## defect chalcopyrite CdAl$_2$Te$_4$
PBEsol results
volume: 31.7 Å³/atom

## Hf$_2$Sb in Fmmm, no. 69
optPBE-vdW results
volume: 22.4 Å³/atom

## VRhCoZn in I-4m2, at 20 GPa
PET-MAD-S 1.6 (machine-learned potential) results
volume: 11.5 Å³/atom

## ZnPbP2 in P-4m2
PBEsol results
volume: 23.5 Å³/atom

## K$_2$CaH$_3$F in Immm, no. 71, (001)-plane biaxial strain: -1%
r2SCAN results
volume: 19.0 Å³/atom

## LaFeSi2 in C2/m
MS0 results
volume: 17.9 Å³/atom

## Ag$_2$HfBr$_2$Cl$_4$ in C2/m, no. 12
PET-OMAD-S+D3(BJ) (machine-learned potential) results
volume: 23.9 Å³/atom

## ordered Ti$_{0.2}$Zr$_{0.8}$ in R-3m, no. 166
r²SCAN+SOC results
volume: 21.8 Å³/atom

## cadmium metasilicate in Ibam, no. 72
r2SCAN results
volume: 13.4 Å³/atom
experimental value: CdSiO3 (P21/c): volume = 12.62 Å³/atom (293 K, diffraction)

## Ti3S2Se4 in P3m1
rVV10 results
volume: 21.5 Å³/atom

## GaAlSeS in P3m1, no. 156
r²SCAN+D3(BJ) results
volume: 23.1 Å³/atom

## AlN in F-43m
r2SCAN results
volume: 10.4 Å³/atom
experimental value: AlN (P63mc): volume = 10.43 Å³/atom (diffraction)